{"compound": "Li2O", "space_group": "P42/mnm", "system": "started as Pnnm", "method": "r²SCAN", "volume per atom [A^3/atom]": 9, "experimental value": "Li2O (Fm-3m): volume = 8.18 Å³/atom (diffraction)"}
{"compound": "YCuIn", "space_group": "#12", "method": "vdW-DF2", "volume per atom [A^3/atom]": 23}
{"compound": "ZnAl4P4S", "space_group": "#160", "method": "vdW-DF2", "volume per atom [A^3/atom]": 22}
{"compound": "MgBe2ZnS4", "space_group": "#111", "system": "(001) plane strained biaxially by +2%", "method": "B3PW91", "volume per atom [A^3/atom]": 18}
{"compound": "HgAs2", "space_group": "Pna21", "method": "AM05", "volume per atom [A^3/atom]": 27}
{"compound": "ZnCd2Al3Bi3Te3", "space_group": "#8", "method": "SevenNet-0 (machine-learned potential)", "volume per atom [A^3/atom]": 34}
{"compound": "Pd6In3Mg2Ga", "space_group": "#65", "method": "SOGGA11", "volume per atom [A^3/atom]": 17}
{"compound": "Ru3IrGeSi3", "space_group": "#146", "method": "PET-OMat-S (machine-learned potential)", "volume per atom [A^3/atom]": 14}
{"compound": "SbAlF6", "space_group": "#148", "method": "PET-MAD-S 1.6+D3(BJ) (machine-learned potential)", "volume per atom [A^3/atom]": 13}
{"compound": "TiV2Ru", "space_group": "#216", "system": "under 3 GPa pressure", "method": "GGA-PBEsol", "volume per atom [A^3/atom]": 13}
{"compound": "MgSnN2", "space_group": "#156", "method": "rMS-RPBEl", "volume per atom [A^3/atom]": 14}
{"compound": "Cd4ZnSe5", "space_group": "#119", "method": "optB88-vdW", "volume per atom [A^3/atom]": 28}
{"compound": "CaMg2Pd2", "space_group": "#139", "method": "GGA-PBEsol", "volume per atom [A^3/atom]": 20}
{"compound": "wurtzite BP", "space_group": "P63mc", "system": "+1.5% biaxial strain in the (11-20) plane", "method": "GGA-PBEsol", "volume per atom [A^3/atom]": 12, "experimental value": "unstrained BP (F-43m): volume = 11.77 Å³/atom (diffraction)"}
{"compound": "KLi2SbS4", "space_group": "I-42m", "method": "GGA-PBEsol", "volume per atom [A^3/atom]": 23}
{"compound": "Ca4Sn2Se5S", "space_group": "#5", "method": "LDA", "volume per atom [A^3/atom]": 25}
{"compound": "In2Ga2Se3Te", "space_group": "#8", "system": "(100) plane strained biaxially by -1%", "method": "LDA", "volume per atom [A^3/atom]": 27}
{"compound": "K2BiOF5", "space_group": "#107", "method": "SevenNet-0 (machine-learned potential)", "volume per atom [A^3/atom]": 20}
{"compound": "Si2Ge3C", "space_group": "#44", "system": "(001) plane strained biaxially by +1%", "method": "MACE-MPA-0 (machine-learned potential)", "volume per atom [A^3/atom]": 18}
{"compound": "RbSrCO3F", "space_group": "#187", "method": "LDA", "volume per atom [A^3/atom]": 15, "experimental value": "volume = 16.65 Å³/atom (293 K, diffraction)"}
{"compound": "Ta2Nb2As5P3", "space_group": "P1", "method": "HISS", "volume per atom [A^3/atom]": 17}
{"compound": "HfZrMoIr", "space_group": "#99", "method": "GGA-PBEsol", "volume per atom [A^3/atom]": 17}
{"compound": "SrPd2Ga", "space_group": "#166", "method": "HSE06", "volume per atom [A^3/atom]": 22}
{"compound": "V2O", "space_group": "#164", "method": "HISS", "volume per atom [A^3/atom]": 10}